First-principles data

- Zr₃CuTe₆ (P2₁/m): PBEsol volume 27 Å³/atom
- CaBe2Ge2-type Ni₂NdAs₂: r²SCAN volume 16 Å³/atom [experiment: volume 16.15 Å³/atom (diffraction)]
- BiSmO₂S (P3m1): r²SCAN volume 18 Å³/atom
- Hf₂N₂Se (P6₃/mmc): HSE06 volume 15 Å³/atom
- SbSeO₃F (P2₁/m): r²SCAN+D4 volume 17 Å³/atom
- Zn2As3Br (C2/c): HSE06 volume 23 Å³/atom
- RbNa₂O₂H (I4mm): r²SCAN volume 14 Å³/atom
- GeSbTe (P3̄m1): r²SCAN+rVV10 volume 29 Å³/atom